In2Al3AsSb4 [R3m] by HSE06 -> calculated E<sub>g</sub>^dir 0.528 eV, hole conductivity effective mass (directional harmonic mean) 0.170 m_e
TiOsFeAl [F-43m], +1.2% biaxial strain in the (001) plane by r2SCAN -> average in-plane stress (tensile positive) 3.559 GPa
ScSiNO<sub>2</sub> [#74] by PBE0 -> calculated E<sub>g</sub>^dir 3.611 eV
SbAlO<sub>3</sub> [#8] by PBEsol -> average volume per atom 12 A^3/atom
Al<sub>2</sub>GaC [#194] by PBEsol -> bulk modulus B<sub>0</sub> 111 GPa
C2H12F6N6Ti [C2/m] by HSE06+D3(BJ) -> lowest optical phonon frequency at Γ (imaginary shown as negative) 51.34 cm-1
SnMgNa<sub>2</sub>Cl<sub>6</sub> [#146] by PET-OMat-S (machine-learned potential) -> average volume per atom 26 A^3/atom
C<sub>6</sub>H<sub>12</sub>O<sub>2</sub> [#2] by rVV10 (remark: doubtful) -> CBM effective mass 4.61 m_e
Nb<sub>2</sub>GaScO<sub>8</sub> [#2], +4.5% biaxial strain in the (010) plane by PBEsol -> hole conductivity effective mass (directional harmonic mean) 1.816 m_e, ΔE vs. the undeformed cell 42.98 meV atom⁻¹, average in-plane stress (tensile positive) 13.69 GPa
RuNi6Pd2 [Immm] by GAM (remark: doubtful) -> magnetic moment per atom 0.8 Bohr magnetons per atom
Hg<sub>6</sub>Cd<sub>4</sub>TeS<sub>3</sub>Se<sub>6</sub> [#6] by MACE-MPA-0 (machine-learned potential) -> average volume per atom 30 A^3/atom
MoMn3Pd12 [P4/mmm] by SevenNet-0 (machine-learned potential) (remark: without LO-TO splitting) -> highest-frequency Γ mode without LO–TO splitting 185 cm-1
CaFeSn2 [Cmcm] by r2SCAN -> magnetic moment per atom 0.0 Bohr magnetons per atom
WVGe<sub>4</sub> [#12], -2.4% biaxial strain in the (100) plane by r2SCAN -> average volume per atom 14 A^3/atom
Cd<sub>3</sub>Hg<sub>2</sub>Se<sub>4</sub>Te [#44], -1% biaxial strain in the (100) plane by r2SCAN -> maximum distance from Cd to its first-shell neighbors 2.802 Å, lattice strain perpendicular to the (100) planes 1.024 %
CsCoCl3 [P63/mmc] by MACE-MPA-0 (machine-learned potential) -> average volume per atom 28 A^3/atom; vs experiment: volume 27.09 Å³/atom (diffraction)
InSc<sub>2</sub>N [#166], +1% uniaxial strain along [0001] by MN15-L -> D(E) averaged from about 0.2 eV below to about 0.2 eV above E<sub>F</sub> 0.477 states/eV per atom, average electron speed at the Fermi level 4.937 10⁵ m/s
ordered Sr<sub>0.5</sub>Ca<sub>0.5</sub>S<sub>2</sub> [#125] by r2SCAN -> CBM effective mass 0.56 m_e
NiPt [#166], spins alternating (0001) planes by PBEsol -> magnetic moment per atom 0.0 Bohr magnetons per atom; vs experiment: Ni0.5Pt0.5 (alloy, Fm-3m): saturation moment per atom 0.22 μB (average moment per atom)
Ti<sub>2</sub>NbZr<sub>3</sub>Ge<sub>4</sub> [#38], +0.8% biaxial strain in the (100) plane by PBEsol -> calculated band gap E<sub>g</sub> 0.0 eV
Pd5Cu4 [I4/mmm], -1% biaxial strain in the (100) plane by PET-MAD-S 1.6 (machine-learned potential) -> average volume per atom 13 A^3/atom
δ-dinickel silicide, -2.25% biaxial strain in the (100) plane by PBEsol -> D(E) averaged from about 0.4 eV below to about 0.4 eV above E<sub>F</sub> 0.377 states/eV per atom, ΔE vs. the undeformed cell 11.03 meV atom⁻¹, average in-plane stress (tensile positive) -7.466 GPa
ordered InAs<sub>0.2</sub>Sb<sub>0.8</sub> [#160] by PET-MAD-S 1.6 (machine-learned potential) -> bulk modulus B<sub>0</sub> 46 GPa
PbZnKCs [#40], on the lattice of CsKCdPb by PBEsol -> average nearest-neighbor distance 3.244 Å, avg. NN distance at the Zn site (2 neighbors) 2.681 Å